When AgPd2Zn (space group Fm-3m, No. 225) is calculated with DFT (r2SCAN), the volume is 15.1 Å³/atom.

When Y2CoRu2 (space group Immm, No. 71) is calculated with MACE-MPA-0 (machine-learned potential) (remark: without LO-TO splitting), the highest zone-center phonon frequency is 205 cm-1.

When Co (space group P4132) (-3.6% biaxial strain in the (001) plane) is calculated with HISS (remark: doubtful: the cells may be in different spin or electronic states, so their differences needn't come from the stated change), the net magnetic moment is 1.82 μB/atom. Experiment gives unstrained Co (fcc) a saturation moment per atom of 1.75 μB (total moment, extrapolated to 0 K from data above 722 K, magnetisation).

We ran r²SCAN-L on Mg2RuCu (space group P4/mmm, No. 123) and found that its volume is 14.9 Å³/atom.

When CdHg3Mg4S2Se6 (space group Cm, No. 8) is calculated with PET-MAD-S 1.6 (machine-learned potential), the volume is 27.1 Å³/atom.

We ran DFT (r2SCAN) on InAsO4 (space group C222_1, No. 20) (remark: doubtful) and found that its hole mass (harmonic mean over directions) is 4.909 m_e.

We ran HSE06+D3 on GeCl3F3Si (space group C2/m, No. 12) (P = 2 GPa) and found that its calculated band gap is 6.36 eV.

We ran DFT (r2SCAN) on Sc5Pt4Sn (space group P4/mmm, No. 123) and found that its volume is 18.9 Å³/atom.

We ran rev-vdW-DF2 on ReTe2 (space group P-6m2) (on the lattice of WTe2) and found that its mean distance to the nearest neighbour is 2.702 Å and its mean distance from the Re site to its 6 nearest neighbours is 2.702 Å.

When β-GaSe (space group P63/mmc) (+1% uniaxial strain along [0001]) is calculated with rev-vdW-DF2, the volume is 25.2 Å³/atom. Experiment gives unstrained GaSe (P63/mmc) a volume of 24.24 Å³/atom (diffraction).

We ran DFT (PBEsol) on TaPtGe (space group Pnma) (remark: without LO-TO splitting) and found that its highest zone-center phonon frequency is 278 cm-1.

We ran DFT (r2SCAN) on Zr3PtNiAgAl3 (space group P-6) and found that its density is 7.584 g/cm³, its mean distance to the nearest neighbour is 2.621 Å, its lattice constant a is 6.770 Å, its lattice constant c is 3.951 Å and its mean distance from the Ag site to its 9 nearest neighbours is 2.818 Å.

When IrNi12Ga3 (space group P4/mmm) is calculated with DFT (r2SCAN), the density of states within about 0.4 eV of the Fermi level is 0.806 states/eV per atom, the spin polarisation near the Fermi level is -38.43 % and the largest spin moment on one atom is 0.767 μB.

When Al4Si2SeS (space group C2, No. 5) is calculated with PBE0, the calculated band gap is 2.37 eV.

When ScIr2Al (space group Fm-3m, No. 225) (lattice fixed to that of ScIr2Cd) is calculated with PET-MAD-S 1.6 (machine-learned potential), the shear modulus (Hill average) is 81.79 GPa, the Young's modulus (Hill average) is 204.9 GPa, the elastic constant C11 is 255.1 GPa, the elastic constant C12 is 79.59 GPa, the elastic constant C44 is 78.03 GPa and the Poisson's ratio (Hill average) is 0.253.

We ran r²SCAN-L on Ge3Sn (space group Fm-3m) (remark: doubtful) and found that its mean Fermi velocity is 10.39 10⁵ m/s.